- PbZnSSe (P3m1, #156), +1.5% strain applied along the [0001] axis: rev-vdW-DF2 theoretical smallest direct gap 0.527 eV
- HfZrS3Se (P3m1, #156), +1% strain applied along the [0001] axis: MACE-MPA-0+D3(BJ) (machine-learned potential) volume 22.6 Å³ per atom
- K2PbCuBr6 (Fm-3m): PBEsol (remark: doubtful) density of states within about 0.2 eV of the Fermi level 0.184 states/eV per atom
- GeZr3O8 (C222, #21): r2SCAN volume 13.3 Å³ per atom [experiment: GeZr3O8 (I-42m): volume 10.91 Å³/atom (diffraction)]
- HfTiIr2Si4 (Pm, #6): rVV10 formation energy -0.39 eV per atom
- Ca2TiSnO6 (P4mm, #99), cell parameters taken from Pb2TiSnO6: PBEsol mean distance to the nearest neighbour 2.056 Å, mean distance from the Ca site to its first shell of neighbours 2.746 Å
- PtCdS2 (P4/mmm, #123): PBEsol lowest optical phonon at the zone centre (negative if imaginary) 46.62 cm⁻¹
- HfSiN2O (Cc, #9): rev-vdW-DF2 mean electron effective mass 0.52 electron masses
- SnC (R3m, #160): r2SCAN volume 16.1 Å³ per atom
- Al4P3Sb (Cm, #8), [010]–[001] shear strain: +1.2%: WC hole mass (harmonic mean over directions) 0.280 m_e, energy relative to the unstrained cell 0.446 meV/atom, shear stress 0.524 GPa
- ScInN2 (P4/mmm), -1.5% uniaxial strain along [100]: PBEsol (remark: without LO-TO splitting) highest zone-center phonon frequency 499 cm⁻¹
- GeSi5N8 (R-3m), +1.5% biaxial strain in the (0001) plane, other dimensions held: HSE06@PBE theoretical band gap 3.49 eV
- CsKGe2Cl6 (P4/mmm, #123): PBEsol volume 27.6 Å³ per atom
- Na3SbSeS3 (R3m, #160), (0001) in-plane biaxial strain of -2.25%, no out-of-plane cell relaxation: r2SCAN mean distance to the nearest neighbour 2.567 Å, shortest distance from S to its first shell of neighbours 2.335 Å, longest distance from S to its first shell of neighbours 2.335 Å
- Cu3Au-type ScPt3: SevenNet-0 (machine-learned potential) longitudinal speed of sound in a polycrystal 3.768 km/s, transverse speed of sound in a polycrystal 1.608 km/s, elastic Debye temperature 214.3 K
- Y2MnFeO6 (Fm-3m), on the lattice of La2MnFeO6: PBE+U density of states within about 0.2 eV of the Fermi level 0.327 states/eV per atom, spin polarisation near the Fermi level -10.04 %, largest spin moment on one atom 4.064 μB